HgN6 (P2_1/c), +1.5% biaxial strain parallel to (100) by HSE06+D3(BJ) -> calculated Eg^dir 3.695 eV
Sr2Ca2MgCdP4 (Cm), uniaxial strain ε = +1% along [100] by evGW0@PBEsol -> calculated Eg^dir 2.068 eV
In2Al3PAs4 (Imm2) by GW (G0W0@PBEsol) -> calculated Eg^dir 1.760 eV
Bi2Si3O9 (P63/m), at 2 GPa by GW (G0W0@HSE06) -> calculated Eg^dir 5.991 eV
davemaoite (CaSiO3) (Pm-3m), uniaxial strain ε = -1.5% along [001] by PBEsol+D3 -> calculated Eg^dir 4.998 eV
HfV3O6 (R-3), -2.4% biaxial strain in the (0001) plane by DFT-PBEsol -> calculated Eg^dir 1.198 eV
InAl4N2P3 (R3m), +2% biaxial strain in (0001), no Poisson relaxation by GW (G0W0@r2SCAN) -> calculated Eg^dir 0.916 eV
ZrPt2Se6 (C2/m), -1.2% biaxial strain parallel to (001) by evGW0@PBEsol -> calculated Eg^dir 1.196 eV
CdSnO3 (R-3c), +1% biaxial strain parallel to (0001) by DD-r2SCANH -> calculated Eg^dir 2.910 eV, 50th-percentile optical transition energy 10.32 eV [measured: unstrained CdSnO3 (Pnma): band gap = 3.0 eV (powder)]
MgNa2SnS4 (P-42m) by DFT (r2SCAN) -> calculated Eg^dir 2.141 eV
TiSn4C5 (P3m1) by r2SCAN+rVV10 -> calculated Eg^dir 1.738 eV
WMoO6, freestanding sheet, -0.8% equibiaxial in-plane strain by DFT-PBEsol -> calculated Eg^dir 2.015 eV
S (C2/c), external pressure of 3 GPa by TPSS -> calculated Eg^dir 1.752 eV
Cd2Mg3S3Se2 (Imm2) by DFT-PBEsol -> calculated Eg^dir 1.767 eV
WC-type TaN, -3.6% biaxial strain parallel to (10-10) by hybrid DFT (HSE06) (remark: doubtful) -> calculated Eg^dir 0.651 eV
GeCN2 (P6_3/mmc) by DFT (r2SCAN) -> calculated Eg^dir 1.354 eV
C10H8I2N2Pt (C2/c), at 6 GPa by optB88-vdW -> calculated Eg^dir 1.311 eV
Be2Zn5S4Se3 (R3m) by hybrid DFT (HSE06) -> calculated Eg^dir 3.132 eV
C10H7Br2NO3S (P-1) by DFT (r2SCAN) -> calculated Eg^dir 2.974 eV
K2HgSiTe4 (I-42m), uniaxial strain ε = +1.5% along [001] by LDA (VWN) -> calculated Eg^dir 0.863 eV
MgZn6Se5Te2 (R3m), +1.6% biaxial strain parallel to (0001) by hybrid DFT (HSE06) -> calculated Eg^dir 1.330 eV
Zr2TiS6 (P-31m) by DFT (r2SCAN) -> calculated Eg^dir 1.244 eV
paraelectric LiTaO3, [0001]–[1-100] shear strain: +6.75% by DFT (r2SCAN) -> calculated Eg^dir 3.698 eV [measured: unstrained LiTaO3 (R3c): smallest direct gap = 4.9 eV (298 K)]
C18H10F6 (P-1), at 6 GPa by DD-PBE0 -> calculated Eg^dir 1.817 eV